DFT results

r2SCAN meta-GGA run on trigonal PdSrTeO6 (space group P312) finished: cell volume per atom = 14 A^3/atom
r²SCAN+rVV10 run on tetragonal ZnPrCa2 (space group I4/mmm) finished: cell volume per atom = 33 A^3/atom
r2SCAN meta-GGA run on Ca3GeN (space group Pm-3m) finished: cell volume per atom = 22 A^3/atom [experimental value: volume = 21.53 Å³/atom (diffraction)]
r²SCAN+rVV10 run on orthorhombic Cd2MgS3 (space group Cmc2_1) finished: cell volume per atom = 24 A^3/atom
r²SCAN+rVV10 run on tetragonal CoTa4As (space group P4/nbm) finished: cell volume per atom = 16 A^3/atom
HSE06 hybrid DFT run on rhombohedral Ba2O (space group R-3m), treated as non-magnetic finished: cell volume per atom = 33 A^3/atom
r2SCAN meta-GGA run on Ni5SnAs2 (space group I4/mmm) finished: cell volume per atom = 16 A^3/atom
r2SCAN meta-GGA run on orthorhombic silver metagermanate (Ag2GeO3) (space group P2_12_12_1) finished: cell volume per atom = 14 A^3/atom
HSE06+D3 run on monoclinic HgAg2GeTe2S2 (space group C2) finished: cell volume per atom = 26 A^3/atom
r2SCAN meta-GGA run on Hf3ZrO (space group C2/c) finished: cell volume per atom = 18 A^3/atom
r²SCAN+rVV10 run on triclinic TiLi2Cs2O4 (space group P-1) finished: cell volume per atom = 17 A^3/atom
r2SCAN meta-GGA run on Pt6Si5 (space group P21/m) finished: cell volume per atom = 15 A^3/atom
r2SCAN meta-GGA run on hexagonal Hg5Au6 (space group P6_3/mcm) finished: cell volume per atom = 20 A^3/atom [experimental value: volume = 19.54 Å³/atom (diffraction)]
r2SCAN meta-GGA run on orthorhombic Pd2YGe (space group Pnma) finished: cell volume per atom = 18 A^3/atom
r²SCAN+rVV10 run on La5Te5S2 (space group C2/m) finished: cell volume per atom = 33 A^3/atom
r2SCAN meta-GGA run on orthorhombic Er2LaSi4 (space group Immm) finished: cell volume per atom = 21 A^3/atom
optB86b-vdW run on hexagonal MgP2 (space group P6_3/mmc), treated as non-magnetic finished: cell volume per atom = 17 A^3/atom
HSE06 hybrid DFT run on monoclinic KVO2(SO4)·H2O (space group P2_1/c) finished: cell volume per atom = 12 A^3/atom
r2SCAN meta-GGA run on trigonal Al2CrTi3 (space group P-3m1), treated as non-magnetic finished: cell volume per atom = 15 A^3/atom
r2SCAN meta-GGA run on rhombohedral NbZr3C4 (space group R-3m) finished: cell volume per atom = 13 A^3/atom
HSE06 hybrid DFT run on hexagonal GaScO3 (space group P6_3cm) finished: cell volume per atom = 11 A^3/atom
r2SCAN meta-GGA run on hexagonal Ti5Si3B (space group P6_3/mcm) finished: cell volume per atom = 14 A^3/atom
r2SCAN meta-GGA run on tetragonal hafnium silicon selenide (HfSiSe) (space group P4/nmm) finished: cell volume per atom = 19 A^3/atom [experimental value: volume = 18.27 Å³/atom (diffraction)]
r²SCAN+rVV10 run on hexagonal Al3Mn (space group P6_3/mmc) finished: cell volume per atom = 15 A^3/atom
r²SCAN+U run on orthorhombic TiMnCa4O8 (space group Cmmm) finished: cell volume per atom = 12 A^3/atom
r2SCAN meta-GGA run on L21 SnNi2Mg finished: cell volume per atom = 14 A^3/atom [experimental value: volume = 14.17 Å³/atom (diffraction)]
r2SCAN meta-GGA run on NiSi (space group Pmmn) finished: cell volume per atom = 11 A^3/atom [experimental value: NiSi (Pnma): volume = 12.15 Å³/atom (diffraction)]
r²SCANh run on rhombohedral GaCdSbS (space group R3m) finished: cell volume per atom = 27 A^3/atom
DFT (PBEsol) run on tetragonal In3ZnTi4 (space group P4/mmm) finished: cell volume per atom = 18 A^3/atom
r²SCAN+rVV10 run on monoclinic barium dihydroxide (Ba(OH)2) (space group P2_1/c) finished: cell volume per atom = 12 A^3/atom [experimental value: volume = 12.65 Å³/atom (50 K, diffraction)]
r2SCAN meta-GGA run on cubic MgNa6Br8 (space group Fm-3m) finished: cell volume per atom = 28 A^3/atom
vdW-DF-cx run on Sb2OSe2 (space group P4/nmm) finished: cell volume per atom = 22 A^3/atom